Relaxed structures from a DFT study of interstitial Na in La2O3 (Ia-3)

They can include metastable forms and reference structures, such as a clean host or a free molecule. Learned potentials proposed many of the starting structures, and made any amorphous part.

A periodic cell (La32NaO48, charge +1), relaxed in r2SCAN:
81
Lattice="0 0 -11.3787 0 11.3787 0 11.3787 0 0" pbc="T T T"
La 0.003 5.684 -11.356
La 5.697 11.369 -11.371
O 4.109 1.465 -10.225
O 7.251 4.226 -10.242
O 1.604 7.154 -10.209
O 9.716 9.912 -10.146
O 10.208 1.603 -9.912
O 1.166 4.109 -9.907
O 6.921 7.349 -9.91
O 4.503 9.788 -9.919
O 7.148 1.184 -9.79
O 4.232 4.545 -9.803
O 1.464 10.241 -9.817
O 9.91 6.923 -9.718
La 5.665 2.842 -8.871
La 0.112 8.547 -8.861
La 3.164 0.018 -8.543
La 8.86 0.108 -8.519
La 8.206 5.578 -8.549
La 2.525 5.669 -8.523
Na 8.534 8.53 -8.533
La 0.024 2.844 -8.194
La 5.578 8.519 -8.207
O 7.156 10.142 -7.351
O 1.457 1.141 -7.264
O 9.919 4.504 -7.277
O 4.226 6.825 -7.251
O 4.523 1.58 -7.159
O 6.86 4.085 -7.155
O 10.149 9.716 -7.154
O 1.185 7.277 -7.149
O 7.348 7.152 -6.918
O 4.085 9.911 -6.858
O 9.815 1.462 -6.825
O 1.581 4.222 -6.842
La 5.684 0.003 -5.711
La 2.842 2.507 -5.682
La 8.545 3.163 -5.67
La 5.712 5.686 -5.685
La 11.37 5.696 -5.696
La 2.844 8.193 -5.664
La 0.003 11.354 -5.685
La 8.521 8.86 -5.579
O 7.263 1.457 -4.546
O 4.122 4.225 -4.536
O 9.789 7.147 -4.503
O 1.581 9.906 -4.521
O 1.151 1.567 -4.226
O 10.225 4.109 -4.223
O 4.546 7.263 -4.23
O 6.827 9.814 -4.226
O 4.228 1.149 -4.123
O 7.16 4.521 -4.106
O 1.465 6.842 -4.107
O 9.911 10.207 -4.084
La 5.684 2.842 -3.178
La 0.018 8.523 -3.164
La 2.509 0.006 -2.844
La 8.194 0.024 -2.844
La 3.179 5.681 -2.847
La 8.873 5.662 -2.843
La 0.004 2.846 -2.509
La 5.67 8.544 -2.524
O 9.907 1.167 -1.581
O 1.461 4.539 -1.565
O 7.155 6.858 -1.605
O 4.223 10.225 -1.58
O 6.842 1.579 -1.464
O 4.538 4.122 -1.46
O 10.241 7.251 -1.462
O 1.143 9.802 -1.459
O 1.566 1.462 -1.152
O 4.109 7.159 -1.168
O 7.276 9.918 -1.186
O 9.802 4.231 -1.141
La 8.548 8.205 -0.109
La 11.356 0.004 -0.004
La 8.523 2.525 -0.018
La 2.845 3.179 -0.004
La 5.686 5.711 -0.004
La 2.845 8.872 -0.025

A periodic cell (La32NaO48, atomic moments summing to 0.4 μB), relaxed in r2SCAN:
81
Lattice="0 0 -11.3787 0 11.3787 0 11.3787 0 0" pbc="T T T"
La 11.338 0.004 -11.364
La 2.863 3.174 -11.367
La 5.685 5.702 -11.369
La -0.001 5.672 -11.347
O 7.258 4.216 -10.252
O 4.114 1.454 -10.225
O 1.597 7.15 -10.207
O 9.709 9.906 -10.155
O 7.157 1.147 -9.895
O 10.208 1.609 -9.897
O 1.178 4.1 -9.904
O 6.928 7.35 -9.916
O 4.495 9.778 -9.932
O 4.238 4.551 -9.787
O 1.458 10.24 -9.818
O 9.913 6.93 -9.715
La 0.103 8.56 -8.854
La 5.724 2.794 -8.826
La 8.201 5.586 -8.554
La 3.162 0.019 -8.544
La 8.802 0.17 -8.458
La 2.526 5.667 -8.516
Na 8.539 8.545 -8.542
La 0.027 2.834 -8.185
La 5.575 8.518 -8.212
O 7.163 10.084 -7.367
O 1.463 1.131 -7.264
O 9.909 4.505 -7.287
O 4.445 1.605 -7.169
O 6.817 4.192 -7.167
O 4.216 6.832 -7.244
O 1.179 7.285 -7.143
O 10.143 9.716 -7.147
O 7.358 7.166 -6.922
O 4.088 9.919 -6.879
O 9.915 1.473 -6.782
O 1.574 4.225 -6.839
La 5.753 0.072 -5.778
La 2.84 2.511 -5.676
La 8.49 3.12 -5.731
La 5.713 5.702 -5.68
La 11.354 5.682 -5.7
La 2.849 8.209 -5.664
La 0.018 11.346 -5.683
La 8.514 8.851 -5.579
O 7.28 1.474 -4.468
O 4.111 4.24 -4.53
O 9.785 7.138 -4.499
O 1.596 9.899 -4.503
O 1.157 1.556 -4.215
O 10.23 4.093 -4.227
O 4.533 7.277 -4.223
O 6.837 9.821 -4.235
O 4.234 1.17 -4.122
O 7.147 4.522 -4.112
O 1.461 6.836 -4.107
O 9.922 10.195 -4.079
La 5.683 2.844 -3.171
La 0.017 8.516 -3.163
La 8.869 5.642 -2.857
La 2.523 0.008 -2.843
La 8.198 0.021 -2.845
La 3.175 5.683 -2.842
La 0.008 2.841 -2.51
La 5.672 8.548 -2.536
O 9.913 1.165 -1.577
O 1.46 4.538 -1.558
O 7.152 6.85 -1.613
O 4.215 10.211 -1.591
O 6.835 1.579 -1.473
O 4.535 4.127 -1.453
O 10.251 7.234 -1.461
O 1.133 9.797 -1.454
O 4.099 7.157 -1.165
O 7.277 9.907 -1.195
O 1.577 1.458 -1.138
O 9.805 4.225 -1.145
La 8.553 8.207 -0.117
La 8.519 2.51 -0.021
La 2.837 8.87 -0.026
La 5.693 11.368 -0.008

A periodic cell (La32NaO48, charge +1), relaxed in r2SCAN with forces of up to 0.23 eV/Å left:
81
Lattice="0 0 -11.3787 0 11.3787 0 11.3787 0 0" pbc="T T T"
La 5.699 0.004 -11.362
La 11.37 0.022 -11.367
La 8.557 2.544 -11.366
La 2.817 3.215 -11.365
La 0.005 5.732 -11.367
La 5.674 5.752 -11.364
La 8.542 8.239 -11.37
La 2.833 8.895 -11.369
O 4.114 1.498 -10.228
O 7.263 4.262 -10.229
O 1.592 7.184 -10.198
O 9.787 9.948 -10.199
O 10.216 1.611 -9.903
O 1.156 4.146 -9.902
O 6.848 7.309 -9.914
O 4.528 9.827 -9.911
O 7.16 1.185 -9.804
O 4.215 4.572 -9.802
O 9.913 6.877 -9.787
O 1.464 10.258 -9.784
La 5.69 2.88 -8.951
La -0.001 8.565 -8.856
La 3.173 0.044 -8.533
La 8.852 0.034 -8.514
La 2.521 5.719 -8.515
La 8.203 5.714 -8.537
La 11.374 2.877 -8.211
La 5.688 8.57 -8.221
O 1.463 1.199 -7.258
O 9.911 4.56 -7.26
O 4.249 6.887 -7.241
O 7.129 10.241 -7.249
O 4.539 1.644 -7.131
O 6.839 4.123 -7.138
O 1.163 7.309 -7.141
O 10.214 9.822 -7.143
O 7.295 7.198 -6.857
O 4.078 9.939 -6.86
O 9.816 1.492 -6.832
O 1.562 4.259 -6.831
Na 5.682 2.892 -5.797
La 11.372 0.01 -5.682
La 2.73 2.54 -5.657
La 8.636 3.22 -5.66
La -0.001 5.746 -5.682
La 2.822 8.245 -5.682
La 8.552 8.892 -5.683
La 5.732 5.867 -5.637
La 5.638 11.278 -5.635
O 7.188 1.511 -4.599
O 4.176 4.245 -4.591
O 9.783 7.181 -4.512
O 1.587 9.95 -4.512
O 1.124 1.607 -4.207
O 10.245 4.151 -4.208
O 4.522 7.337 -4.211
O 6.848 9.803 -4.211
O 4.226 1.241 -4.085
O 7.141 4.499 -4.093
O 1.465 6.88 -4.093
O 9.91 10.25 -4.094
La 11.376 8.565 -3.155
La 5.687 2.877 -3.01
La 8.203 0.035 -2.856
La 3.171 5.718 -2.853
La 2.509 0.033 -2.824
La 8.86 5.718 -2.82
La 11.376 2.879 -2.485
La 5.686 8.57 -2.481
O 9.903 1.19 -1.581
O 1.472 4.57 -1.583
O 7.145 6.876 -1.579
O 4.227 10.258 -1.575
O 10.213 7.303 -1.454
O 1.156 9.825 -1.451
O 6.864 1.604 -1.443
O 4.513 4.147 -1.44
O 4.088 7.183 -1.166
O 7.289 9.954 -1.172
O 1.577 1.494 -1.149
O 9.799 4.262 -1.147

A periodic cell (La32NaO48, atomic moments summing to 0.4 μB), relaxed in r2SCAN:
81
Lattice="0 0 -11.3787 0 11.3787 0 11.3787 0 0" pbc="T T T"
La 5.685 0.02 -11.373
La 8.479 2.526 -11.364
La 0.015 5.732 -11.376
O 4.083 1.49 -10.225
O 7.248 4.254 -10.23
O 1.597 7.165 -10.222
O 9.766 9.936 -10.202
O 10.184 1.585 -9.926
O 1.171 4.118 -9.924
O 4.196 4.597 -9.897
O 6.849 7.299 -9.935
O 4.52 9.818 -9.929
O 7.148 1.162 -9.78
O 9.92 6.861 -9.797
O 1.446 10.237 -9.798
La 0.009 8.534 -8.892
La 5.613 2.919 -8.846
La 8.2 5.699 -8.556
La 3.172 0.012 -8.548
La 8.847 0.018 -8.512
La 2.556 5.639 -8.469
La 11.362 2.864 -8.351
La 5.683 8.553 -8.225
O 1.46 1.236 -7.295
O 9.904 4.498 -7.287
O 4.206 6.936 -7.307
O 7.155 10.224 -7.271
O 4.597 1.491 -7.182
O 6.883 4.114 -7.186
O 1.154 7.313 -7.157
O 10.209 9.768 -7.159
O 7.265 7.152 -6.882
O 4.081 9.928 -6.858
O 9.867 1.487 -6.772
O 1.419 4.222 -6.737
La 3.005 2.585 -5.797
La 5.603 5.654 -5.769
La 8.421 3.192 -5.71
La 11.304 5.846 -5.746
La 2.856 8.225 -5.693
La 8.495 8.857 -5.691
La 0.053 11.256 -5.739
La 5.675 11.356 -5.684
Na -0.001 2.85 -5.574
O 7.251 1.464 -4.534
O 4.094 4.234 -4.466
O 9.746 7.181 -4.501
O 1.605 9.92 -4.511
O 1.104 1.599 -4.216
O 10.21 4.101 -4.231
O 4.502 7.282 -4.247
O 6.856 9.794 -4.225
O 4.219 1.185 -4.127
O 7.132 4.521 -4.125
O 1.418 6.875 -4.123
O 9.931 10.225 -4.126
La 5.672 2.859 -3.161
La 11.367 8.549 -3.149
La 2.503 0.049 -2.858
La 8.208 0.014 -2.857
La 3.148 5.706 -2.861
La 8.837 5.691 -2.845
La 5.676 8.547 -2.533
La 11.358 2.859 -2.419
O 9.89 1.162 -1.56
O 1.451 4.554 -1.571
O 7.15 6.875 -1.606
O 4.219 10.249 -1.601
O 6.839 1.593 -1.465
O 4.525 4.129 -1.48
O 10.21 7.29 -1.458
O 1.147 9.812 -1.46
O 4.088 7.183 -1.192
O 7.273 9.936 -1.173
O 1.558 1.48 -1.146
O 9.776 4.242 -1.138
La 2.861 3.206 -0.021
La 5.673 5.721 -0.024
La 8.518 8.226 -0.008
La 2.848 8.877 -0.008
La 11.357 11.368 -0.006

A periodic cell (La64NaO96, charge +1), relaxed in r2SCAN:
161
Lattice="-11.3787 -11.3787 0 -11.3787 0 -11.3787 0 -11.3787 -11.3787" pbc="T T T"
O -13.043 -12.849 -21.523
O -15.835 -15.406 -21.287
O -18.524 -18.207 -21.179
La -14.551 -17.18 -19.927
Na -14.224 -14.224 -19.913
La -13.897 -11.267 -19.899
La -17.18 -14.238 -19.586
La -11.36 -8.525 -19.576
O -15.597 -12.614 -18.73
O -18.538 -15.93 -18.634
O -9.924 -10.242 -18.647
O -18.238 -21.171 -18.537
O -15.902 -18.67 -18.535
O -12.613 -13.041 -18.539
O -15.406 -15.598 -18.302
O -21.174 -18.539 -18.227
O -12.944 -9.909 -18.207
La -14.212 -19.596 -17.054
La -17.048 -17.074 -17.064
La -11.385 -17.062 -17.074
La -11.375 -11.399 -17.062
La -8.537 -8.871 -17.066
La -19.922 -14.561 -17.049
La -14.239 -13.896 -16.957
O -15.49 -21.292 -15.91
O -18.638 -18.527 -15.925
O -12.97 -15.605 -15.885
O -9.798 -12.848 -15.909
O -15.491 -9.923 -15.93
O -12.529 -18.649 -15.606
O -18.206 -15.49 -15.613
O -15.931 -12.945 -15.599
O -10.236 -9.811 -15.61
O -12.538 -7.273 -15.597
O -15.6 -18.228 -15.486
O -21.287 -15.91 -15.484
O -9.918 -15.918 -15.487
O -12.846 -12.546 -15.467
O -7.16 -10.214 -15.487
La -17.072 -19.914 -14.554
La -11.365 -14.235 -14.539
La -19.576 -17.071 -14.226
La -13.89 -17.077 -14.211
La -14.561 -11.361 -14.215
La -8.864 -11.375 -14.223
La -3.179 -11.37 -14.236
La -13.887 -5.708 -14.233
La -11.375 -19.913 -13.892
La -17.073 -14.222 -13.888
La -5.703 -14.212 -13.908
La -11.376 -8.532 -13.888
O -12.847 -21.598 -12.961
O -9.908 -18.233 -12.961
O -15.603 -15.905 -12.97
O -18.538 -12.537 -12.963
O -7.15 -12.528 -12.961
O -12.846 -10.209 -12.966
O -15.91 -9.796 -12.85
O -9.919 -6.833 -12.947
O -12.53 -15.489 -12.835
O -21.619 -12.958 -12.834
O -10.221 -12.958 -12.845
O -4.539 -9.799 -12.841
O -6.854 -7.272 -12.849
O -12.517 -4.124 -12.848
O -4.098 -12.842 -12.562
O -12.958 -18.534 -12.537
O -18.654 -15.6 -12.548
O -7.27 -15.599 -12.538
O -15.485 -12.837 -12.541
O -9.796 -9.909 -12.544
O -12.957 -7.146 -12.518
La -14.209 -3.172 -11.491
La -8.531 -19.578 -11.382
La -17.067 -17.065 -11.385
La -11.374 -17.068 -11.376
La -5.694 -17.048 -11.385
La -14.22 -14.551 -11.379
La -19.904 -13.887 -11.397
La -8.546 -13.89 -11.388
La -17.068 -11.379 -11.378
La -11.383 -11.374 -11.379
La -5.684 -11.385 -11.373
La -0.021 -11.374 -11.383
La -14.225 -8.87 -11.385
La -2.856 -8.851 -11.394
La -8.533 -8.204 -11.383
La -11.373 -5.694 -11.358
O -9.79 -15.604 -10.217
O -12.965 -12.837 -10.219
O -18.653 -9.909 -10.221
O -7.271 -9.918 -10.229
O -15.503 -7.16 -10.241
O -4.111 -7.148 -10.229
O -9.778 -4.223 -10.211
O -10.209 -18.655 -9.912
O -15.909 -15.483 -9.921
O -18.231 -12.962 -9.92
O -6.873 -12.969 -9.916
O -12.542 -9.789 -9.915
O -1.167 -9.778 -9.913
O -10.219 -7.271 -9.911
O -12.839 -15.908 -9.795
O -9.922 -12.53 -9.801
O -15.61 -10.217 -9.796
O -4.227 -10.196 -9.788
O -7.155 -6.847 -9.8
O -9.91 -1.139 -9.813
O -12.851 -4.455 -9.717
La -11.379 -14.22 -8.862
La -17.087 -8.545 -8.872
La -5.698 -8.523 -8.868
La -11.268 -2.83 -8.86
La -8.87 -17.074 -8.534
La -19.578 -11.374 -8.535
La -13.896 -11.377 -8.531
La -8.218 -11.365 -8.546
La -8.85 -5.704 -8.523
La -3.173 -5.691 -8.538
La -11.369 -8.546 -8.201
La -5.69 -2.848 -8.207
O -15.609 -12.538 -7.275
O -9.913 -10.221 -7.269
O -12.841 -6.872 -7.28
O -1.458 -6.852 -7.273
O -7.146 -4.538 -7.268
O -6.848 -9.797 -7.158
O -4.527 -7.28 -7.154
O -10.195 -4.099 -7.153
O -10.216 -15.486 -7.148
O -12.539 -12.963 -7.148
O -7.29 -12.846 -6.857
O -7.279 -1.465 -6.853
O -12.957 -9.921 -6.84
O -9.797 -7.151 -6.839
O -4.103 -4.23 -6.85
La -14.228 -13.895 -5.689
La -11.38 -11.382 -5.685
La -5.696 -11.375 -5.71
La -8.534 -8.865 -5.686
La -2.845 -8.199 -5.684
La -5.685 -5.694 -5.69
La -0.001 -5.688 -5.69
La -8.522 -3.178 -5.681
La -5.694 0 -5.694
O -9.794 -12.847 -4.519
O -7.273 -7.159 -4.524
O -1.584 -4.231 -4.528
O -10.214 -9.797 -4.22
O -6.847 -4.11 -4.224
O -4.54 -1.579 -4.233
O -12.844 -12.541 -4.099
O -7.149 -10.236 -4.122
O -4.222 -6.86 -4.103
La -11.374 -14.224 -3.181
La -5.693 -8.537 -3.181
La -8.87 -11.376 -2.841
La -8.203 -5.692 -2.845
O -4.223 -4.523 -1.602
O -6.833 -7.258 -1.459
O -9.81 -9.921 -1.143

A periodic cell (La32NaO48, charge +1), relaxed in HSE06:
81
Lattice="0 0 -11.3787 0 11.3787 0 11.3787 0 0" pbc="T T T"
La 0.003 5.684 -11.356
La 5.697 11.369 -11.371
O 4.11 1.466 -10.224
O 7.25 4.224 -10.242
O 1.603 7.155 -10.209
O 9.717 9.91 -10.147
O 10.208 1.602 -9.91
O 1.166 4.11 -9.906
O 6.92 7.348 -9.909
O 4.503 9.789 -9.918
O 7.15 1.184 -9.791
O 4.23 4.545 -9.804
O 1.465 10.241 -9.818
O 9.909 6.923 -9.718
La 5.665 2.842 -8.878
La 0.112 8.547 -8.868
La 3.17 0.018 -8.543
La 8.866 0.108 -8.519
La 8.2 5.578 -8.549
La 2.519 5.669 -8.523
Na 8.534 8.53 -8.533
La 0.024 2.844 -8.188
La 5.578 8.519 -8.201
O 1.459 1.142 -7.263
O 9.917 4.504 -7.276
O 7.158 10.142 -7.35
O 4.523 1.579 -7.16
O 6.859 4.086 -7.157
O 4.224 6.825 -7.25
O 1.185 7.276 -7.15
O 10.149 9.717 -7.156
O 7.347 7.153 -6.917
O 4.086 9.909 -6.858
O 9.816 1.463 -6.825
O 1.58 4.221 -6.842
La 5.684 0.003 -5.711
La 2.842 2.501 -5.682
La 8.545 3.169 -5.67
La 5.712 5.686 -5.685
La 11.37 5.696 -5.696
La 2.844 8.187 -5.664
La 0.003 11.354 -5.685
La 8.521 8.866 -5.579
O 7.262 1.459 -4.546
O 4.123 4.223 -4.536
O 9.79 7.149 -4.503
O 1.58 9.905 -4.521
O 1.151 1.565 -4.224
O 10.225 4.109 -4.222
O 4.546 7.262 -4.228
O 6.827 9.815 -4.225
O 4.227 1.149 -4.123
O 7.161 4.521 -4.107
O 1.466 6.842 -4.109
O 9.909 10.207 -4.085
La 5.684 2.842 -3.185
La 0.018 8.523 -3.17
La 2.502 0.006 -2.844
La 8.188 0.024 -2.844
La 3.186 5.681 -2.847
La 8.879 5.662 -2.843
La 0.004 2.846 -2.503
La 5.67 8.544 -2.518
O 9.905 1.167 -1.58
O 1.462 4.539 -1.564
O 7.156 6.858 -1.603
O 4.221 10.225 -1.579
O 6.842 1.578 -1.466
O 4.538 4.123 -1.462
O 10.241 7.25 -1.464
O 1.143 9.803 -1.461
O 1.565 1.463 -1.151
O 4.11 7.161 -1.167
O 7.275 9.916 -1.186
O 9.803 4.229 -1.141
La 8.548 8.199 -0.109
La 11.356 0.004 -0.004
La 8.523 2.518 -0.017
La 2.845 3.185 -0.004
La 5.686 5.711 -0.004
La 2.845 8.878 -0.025

A periodic cell (La32NaO48, net moment 1 μB), relaxed in HSE06:
81
Lattice="0 0 -11.3787 0 11.3787 0 11.3787 0 0" pbc="T T T"
La 11.34 0.002 -11.362
La 2.863 3.178 -11.362
La 0.006 5.677 -11.357
La 5.685 5.694 -11.369
O 4.121 1.456 -10.219
O 7.263 4.213 -10.238
O 1.598 7.154 -10.208
O 9.714 9.903 -10.165
O 7.159 1.145 -9.894
O 10.2 1.609 -9.894
O 1.178 4.109 -9.905
O 6.922 7.343 -9.917
O 4.496 9.781 -9.93
O 4.236 4.552 -9.79
O 1.456 10.236 -9.816
O 9.911 6.925 -9.724
La 0.097 8.554 -8.864
La 5.731 2.783 -8.822
La 3.164 0.019 -8.541
La 8.802 0.174 -8.454
La 8.193 5.59 -8.545
La 2.523 5.668 -8.519
Na 8.536 8.554 -8.548
La 0.026 2.836 -8.18
La 5.574 8.52 -8.206
O 7.164 10.084 -7.367
O 1.461 1.132 -7.26
O 9.904 4.498 -7.286
O 4.44 1.602 -7.168
O 6.811 4.192 -7.163
O 4.214 6.836 -7.243
O 10.145 9.723 -7.15
O 1.177 7.282 -7.147
O 7.352 7.166 -6.918
O 4.097 9.92 -6.88
O 9.908 1.471 -6.786
O 1.571 4.227 -6.84
La 5.762 0.081 -5.784
La 2.839 2.507 -5.675
La 8.479 3.118 -5.736
La 5.708 5.698 -5.681
La 11.356 5.678 -5.695
La 2.847 8.204 -5.668
La 0.014 11.354 -5.682
La 8.52 8.857 -5.582
O 7.278 1.473 -4.458
O 4.114 4.239 -4.528
O 9.79 7.137 -4.501
O 1.593 9.9 -4.506
O 1.158 1.555 -4.211
O 10.232 4.096 -4.224
O 4.532 7.279 -4.223
O 6.845 9.824 -4.238
O 4.232 1.176 -4.127
O 7.15 4.519 -4.117
O 1.464 6.838 -4.111
O 9.921 10.196 -4.082
La 5.683 2.841 -3.175
La 0.02 8.518 -3.168
La 8.875 5.64 -2.861
La 2.516 0.009 -2.845
La 8.193 0.017 -2.839
La 3.182 5.684 -2.841
La 0.007 2.841 -2.505
La 5.674 8.547 -2.533
O 9.914 1.164 -1.573
O 1.466 4.536 -1.559
O 7.154 6.848 -1.611
O 4.214 10.21 -1.592
O 6.835 1.575 -1.47
O 10.246 7.24 -1.465
O 1.136 9.801 -1.454
O 4.535 4.126 -1.45
O 4.111 7.157 -1.164
O 7.269 9.902 -1.195
O 1.574 1.46 -1.139
O 9.811 4.226 -1.149
La 8.549 8.199 -0.117
La 8.519 2.506 -0.022
La 2.841 8.873 -0.027
La 5.692 11.369 -0.006

A periodic cell (La32NaO48, charge +1), relaxed in DD-RSH-CAM with forces of up to 0.15 eV/Å left:
81
Lattice="0 0 -11.3787 0 11.3787 0 11.3787 0 0" pbc="T T T"
La 0.009 5.681 -11.36
La 5.692 11.376 -11.374
O 4.111 1.468 -10.219
O 7.251 4.228 -10.236
O 1.592 7.157 -10.203
O 9.723 9.907 -10.139
O 10.206 1.594 -9.911
O 1.172 4.11 -9.906
O 6.929 7.341 -9.906
O 4.502 9.792 -9.92
O 7.147 1.188 -9.793
O 4.226 4.543 -9.804
O 1.459 10.235 -9.816
O 9.905 6.928 -9.723
La 5.663 2.845 -8.883
La 0.109 8.543 -8.863
La 3.176 0.014 -8.546
La 8.866 0.11 -8.525
La 8.201 5.576 -8.541
La 2.512 5.672 -8.522
Na 8.534 8.531 -8.534
La 0.024 2.842 -8.186
La 5.579 8.523 -8.202
O 1.461 1.143 -7.261
O 9.921 4.498 -7.273
O 7.162 10.138 -7.345
O 4.518 1.574 -7.162
O 6.861 4.091 -7.157
O 4.228 6.83 -7.249
O 10.138 9.724 -7.158
O 1.187 7.274 -7.146
O 7.343 7.158 -6.927
O 4.095 9.911 -6.862
O 9.816 1.46 -6.83
O 1.575 4.22 -6.848
La 5.682 0.006 -5.706
La 2.843 2.5 -5.683
La 8.543 3.177 -5.672
La 5.71 5.681 -5.682
La 11.373 5.692 -5.693
La 2.845 8.186 -5.664
La 0.006 11.359 -5.683
La 8.521 8.863 -5.577
O 7.262 1.459 -4.544
O 4.124 4.225 -4.534
O 9.796 7.148 -4.502
O 1.576 9.906 -4.518
O 1.157 1.561 -4.224
O 10.22 4.111 -4.22
O 4.545 7.26 -4.23
O 6.831 9.818 -4.227
O 4.223 1.151 -4.127
O 7.161 4.516 -4.11
O 1.469 6.846 -4.114
O 9.911 10.204 -4.096
La 5.681 2.841 -3.192
La 0.018 8.521 -3.175
La 2.498 0.004 -2.839
La 8.186 0.022 -2.844
La 3.191 5.684 -2.845
La 8.88 5.667 -2.845
La 0.008 2.845 -2.499
La 5.673 8.541 -2.512
O 9.907 1.17 -1.578
O 1.464 4.534 -1.563
O 7.157 6.86 -1.59
O 4.222 10.219 -1.575
O 6.847 1.576 -1.47
O 4.535 4.125 -1.466
O 10.236 7.248 -1.459
O 1.142 9.805 -1.459
O 1.562 1.463 -1.152
O 4.112 7.162 -1.169
O 7.271 9.92 -1.187
O 9.806 4.228 -1.146
La 8.545 8.203 -0.11
La 11.359 0.006 -0.006
La 8.523 2.51 -0.017
La 2.849 3.19 -0.007
La 5.679 5.705 -0.006
La 2.843 8.882 -0.024

A periodic cell (La32NaO48, net moment 1 μB), relaxed in DD-RSH-CAM:
81
Lattice="0 0 -11.3787 0 11.3787 0 11.3787 0 0" pbc="T T T"
La 11.34 -0.001 -11.362
La 2.863 3.183 -11.361
La 0.005 5.678 -11.36
La 5.685 5.692 -11.367
O 4.123 1.456 -10.215
O 7.263 4.214 -10.232
O 1.592 7.154 -10.207
O 9.715 9.895 -10.162
O 7.159 1.147 -9.895
O 10.198 1.602 -9.894
O 1.179 4.113 -9.906
O 6.928 7.342 -9.913
O 4.496 9.785 -9.929
O 4.233 4.552 -9.793
O 1.454 10.231 -9.817
O 9.907 6.931 -9.725
La 0.093 8.551 -8.869
La 5.731 2.782 -8.826
La 3.166 0.018 -8.539
La 8.807 0.169 -8.456
La 8.189 5.592 -8.542
La 2.518 5.67 -8.52
Na 8.536 8.553 -8.549
La 0.024 2.837 -8.176
La 5.578 8.523 -8.202
O 7.17 10.073 -7.367
O 1.459 1.137 -7.259
O 9.902 4.497 -7.282
O 4.435 1.598 -7.168
O 6.814 4.195 -7.162
O 4.215 6.841 -7.243
O 10.139 9.725 -7.154
O 1.178 7.28 -7.147
O 7.352 7.168 -6.924
O 4.101 9.919 -6.886
O 9.907 1.47 -6.792
O 1.568 4.227 -6.844
La 5.765 0.081 -5.784
La 2.84 2.502 -5.676
La 8.478 3.122 -5.734
La 5.706 5.697 -5.683
La 11.358 5.676 -5.693
La 2.846 8.2 -5.67
La 0.012 11.358 -5.683
La 8.523 8.859 -5.587
O 7.276 1.473 -4.45
O 4.118 4.24 -4.526
O 9.794 7.138 -4.5
O 1.589 9.9 -4.506
O 1.16 1.552 -4.212
O 10.232 4.101 -4.221
O 4.528 7.278 -4.224
O 6.855 9.822 -4.239
O 4.232 1.182 -4.129
O 7.15 4.518 -4.121
O 1.464 6.842 -4.113
O 9.921 10.195 -4.088
La 5.684 2.841 -3.178
La 0.019 8.52 -3.173
La 8.879 5.643 -2.863
La 2.512 0.008 -2.846
La 8.189 0.016 -2.838
La 3.188 5.685 -2.841
La 0.007 2.84 -2.499
La 5.674 8.547 -2.529
O 9.914 1.165 -1.569
O 1.466 4.534 -1.557
O 7.153 6.85 -1.606
O 4.214 10.206 -1.59
O 6.839 1.573 -1.469
O 10.241 7.241 -1.465
O 1.141 9.802 -1.454
O 4.533 4.129 -1.448
O 9.813 4.227 -1.153
O 4.114 7.157 -1.165
O 7.265 9.901 -1.196
O 1.571 1.458 -1.141
La 8.545 8.194 -0.114
La 8.52 2.502 -0.02
La 2.844 8.878 -0.025
La 5.692 11.372 -0.006
